Calculated properties

When Mg4IrPdGe2 in P-6m2 is calculated with vdW-DF3-opt2, the electronic density of states near the Fermi level (within about 0.4 eV) is 0.208 states/eV per atom.
When the (11-20) surface of Sc4Pd2AuIn in R-3m (4.7 Å film) is calculated with r²SCAN, the electronic density of states near the Fermi level (within about 0.2 eV) is 0.848 states/eV per atom.
When a TaV2Mn3(101) slab in P4/mmm (8.3 Å film) is calculated with SG4 (remark: doubtful: it includes the strain energy of another functional's geometry), the specific surface energy is 3.60 J m⁻².
When a vanadium atom occupying a W lattice site in WCo5 in P-62m (1 in 6) is calculated with GGA-PBEsol (remark: doubtful), the ΔE_sub is -0.41 eV.
We ran HSE on a vanadium atom occupying a Si lattice site in CuSiO3 in Pmma (1 in 8) (remark: not the ground state; doubtful) and found that its calculated max. energy gap near E_F is 2.471 eV. When undoped CuSiO3 (dehydrated dioptase, R-3) is measured, the band gap is 3.52 eV (powder, 300 K, UV-VIS reflectance).
When a Rb2CdO2(001) slab in Pbcn (12.6 Å film) is calculated with HSE, the electron affinity χ is 1.30 eV.
We ran HSE on a Ti3Se4(010) slab in C2/m (3.5 Å film) and found that its E_vac − E_VBM is 4.93 eV.
When ZrPbO4 in I4_1md is calculated with HSE, the unit-cell edge length a is 6.921 Å, the c-axis lattice parameter is 6.667 Å, the mass density is 7.538 g/cm³, the mean nearest-neighbour distance is 2.109 Å and the shortest nearest-neighbor distance is 2.095 Å.
When Al5GaN2As4 in Cm is calculated with GGA-PBEsol, the electronic density of states near the Fermi level (within about 0.4 eV) is 0.137 states/eV per atom.
When the (001) surface of ScTi3 in Cmcm (9.3 Å film) is calculated with DFT-LDA (remark: doubtful: it includes the strain energy of another functional's geometry), the specific surface energy is 1.83 J m⁻².
When a V_Sb[0] center in a sheet of GaAl3N3Sb (32-atom cell) is calculated with r²SCAN+D4 (remark: doubtful), the electronic density of states near the Fermi level (within about 0.4 eV) is 0.143 states/eV per atom.
We ran GGA-PBEsol on a Ge_N center (site 2 of 2) in CaSiN2 in Pna2_1 (1 in 16) and found that its ΔE_sub is 5.36 eV.
When a v_Hf[0] center in Hf2Nb2VC5 in R-3m (40-atom cell) is calculated with mBEEF, the electronic density of states near the Fermi level (within about 0.4 eV) is 0.300 states/eV per atom.
When a Pd_Rh center in Ir5Rh in Amm2 (1 in 6) is calculated with PET-OMat-S (machine-learned potential), the ΔE_sub is 0.42 eV.
We ran GGA-PBEsol on W4Mo3C7 in P-6m2 and found that its bulk modulus is 393 GPa.
When BeHgPb2S4 in P-42m is calculated with r²SCAN, the mass density is 5.915 g/cm³, the mean nearest-neighbour distance is 2.382 Å, the unit-cell edge length a is 5.785 Å, the c-axis lattice parameter is 6.310 Å, the average distance from Hg to its 4 nearest neighbors is 2.602 Å and the average distance from Pb to its 4 nearest neighbors is 2.836 Å.